## orthorhombic ordered In0.5Ga0.5Sb in Pmc21, No. 26, Sn substitutional on In, on 1 of 8 sublattice sites
DFT-HSE06 results
remark: doubtful: it includes the strain energy of another functional's geometry
substitution energy: 1.20 eV

## triclinic Zr2TaMoC4 in P1, No. 1, Nb substitutional on Ta, on 1 of 4 sublattice sites
DFT-r2SCAN results
remark: doubtful: the cells may differ in a second way, such as a distortion that only some of them made, so their differences needn't come from the stated change
lattice constant a: 3.227 Å
lattice constant b: 5.565 Å
lattice constant c: 5.581 Å
mean distance from the doped site to its 6 nearest neighbours: 2.260 Å
change in volume per atom: 0.256 %

## monoclinic Ti3NbCo8 in Cm, No. 8, neutral Ti monovacancy (next to 12 Co, 3 Nb and 1 Ti), supercell size: 36 atoms
DFT-PBEsol results
density of states within about 0.4 eV of the Fermi level: 1.384 states/eV per atom

## orthorhombic YbCeSe3 (100) in Cmcm, No. 63, film thickness 8.0 Å
BEEF-vdW results
remark: 4f levels left out
electron affinity: 5.30 eV

## tetragonal CaNiN in P42/mmc, No. 131, Co substitutional on Ni, on 1 of 8 sublattice sites
DFT-r2SCAN results
remark: doubtful
net spin moment of the cell: 0.915 μB

## NiAu4Cu5 in P4/mmm, (110) surface, 6.2 Å film
optPBE-vdW results
remark: doubtful: it includes the strain energy of another functional's geometry
surface energy: 1.28 J/m²

## cubic ordered In0.25Ga0.75P in Pm-3m, No. 221
optB88-vdW results
theoretical band gap: 0.00 eV

## tetragonal Ti4TaFe5 (110) in P4/mmm, No. 123, film thickness 6.2 Å
DFT-r2SCAN results
remark: doubtful
net moment: 0.37 μB per atom

## monoclinic ScBiSb2Se6 in Cm, No. 8
r2SCAN+D3(BJ) results
theoretical band gap: 0.94 eV

## hexagonal MgRuAs (10-10) in P-62m, No. 189, film thickness 5.8 Å
DFT-r2SCAN results
work function: 4.17 eV

## monoclinic double perovskite Sr2CoWO6
DFT-r2SCAN results
lattice constant a: 5.605 Å
lattice constant b: 5.593 Å
lattice constant c: 9.680 Å
measured: a = 5.613 Å (2 K, neutron powder diffraction, on the paper's own axes)

## tetragonal Ta3Au (110) in P4/mmm, No. 123, film thickness 9.5 Å
r2SCAN+rVV10 results
work function: 4.77 eV

## Ag6TeO8 in R-3, neutral O vacancy (next to 1 O), 30-atom cell, from the pure elements
r2SCAN+D3(BJ)-ATM results
defect formation energy: 0.05 eV

## tetragonal NbPt12Zn3 in P4/mmm, No. 123, Au substitutional on Pt (site 1 of 5), on 1 of 24 sublattice sites
r2SCAN+SOC results
remark: doubtful: it includes the strain energy of another functional's geometry
substitution energy: 0.93 eV

## Sc3Te4 in C2/m
MACE-MPA-0 (machine-learned potential) results
energy of formation: -1.29 eV per atom

## tetragonal MgLa2Y in P4mm, No. 99, Hf substitutional on Y, on 1 of 8 sublattice sites
DFT-HSE06 results
remark: doubtful: the cells may differ in a second way, such as a distortion that only some of them made, so their differences needn't come from the stated change
density of states within about 0.4 eV of the Fermi level: 0.984 states/eV per atom

## monoclinic RhAu2Bi4 in C2/m, No. 12, neutral Bi on the Rh site, supercell size: 28 atoms
DFT-r2SCAN results
mean outward shift of the defect site's first shell of neighbours: 0.281 Å
largest shift of a host atom: 1.105 Å

## chalcopyrite CdSiAs2 in I-42d, No. 122, Pd substitutional on Si, on 1 of 8 sublattice sites
MACE-MPA-0 (machine-learned potential) results
substitution energy: 0.79 eV

## trigonal PbCdSnS3 in P3m1, No. 156, neutral Cd on the Pb site, supercell size: 24 atoms
DFT-HSE06 results
mean outward shift of the defect site's first shell of neighbours: -0.146 Å
largest shift of a host atom: 0.200 Å

## tetragonal Ag4TeO5 (001) in I4/m, No. 87, film thickness 7.8 Å
DFT-HSE06 results
electron affinity: 5.04 eV

## hexagonal CaYPd4Al2 (11-20) in P-6m2, No. 187, film thickness 10.8 Å
DFT-HSE06 results
remark: doubtful: it includes the strain energy of another functional's geometry
surface energy: 1.23 J/m²

## triclinic Cu2As2ClF9 in P1, No. 1, mid pair
r2SCAN+D3(BJ) results
remark: not the ground state
net spin moment of the cell: 4 μB
largest spin moment on one atom: 0.787 μB

## TiSi in Cmcm
DFT-HSE06 results
density of states within about 0.4 eV of the Fermi level: 0.325 states/eV per atom

## Au5CuSn6 in P-31m
r2SCAN+SOC results
remark: doubtful: it includes the strain energy of another functional's geometry
energy of formation: -0.11 eV per atom